Simulation summary

compound; space group; case; expt.; method; remark; volume [Å³/atom]
RbLi2Sb; Fm-3m; -; -; MACE-MPA-0 (machine-learned potential); -; 25.0
Sc4Cr6RuGe6; I4mm; -; -; PBE; -; 16.1
roquesite (copper indium sulfide); -; -; volume 21.04 Å³/atom (diffraction); r2SCAN; -; 21.2
TiNiSi; P-62m; -; TiNiSi (Pnma): volume 13.19 Å³/atom (diffraction); PBEsol; -; 12.9
AgTe₃; Im-3m; -; AgTe3 (R3m): volume 28.44 Å³/atom (diffraction); MACE-MPA-0 (machine-learned potential); -; 29.0
TiHfCSi; R3m; under 6 GPa; -; r2SCAN; -; 13.8
2H-tin disulfide; P-3m1; -; -; PBEsol+D3(BJ); -; 21.0
NaMgNdHg; F-43m; under uniaxial strain of -1% in the [001] direction; -; r2SCAN; not the ground state; 27.6
alpha-lead dioxide; Pbcn; -; volume 13.49 Å³/atom (diffraction); PET-OMAD-S+D3(BJ) (machine-learned potential); -; 13.5
Hf3Zr4Sn; Pmm2; +4.5% uniaxial strain along [001]; -; PBE; -; 23.2
TaVN₂; Imm2; -; -; PBEsol; -; 9.6
ordered Sn₀.₄Si₀.₆C; P3m1; -; -; PBE; -; 12.8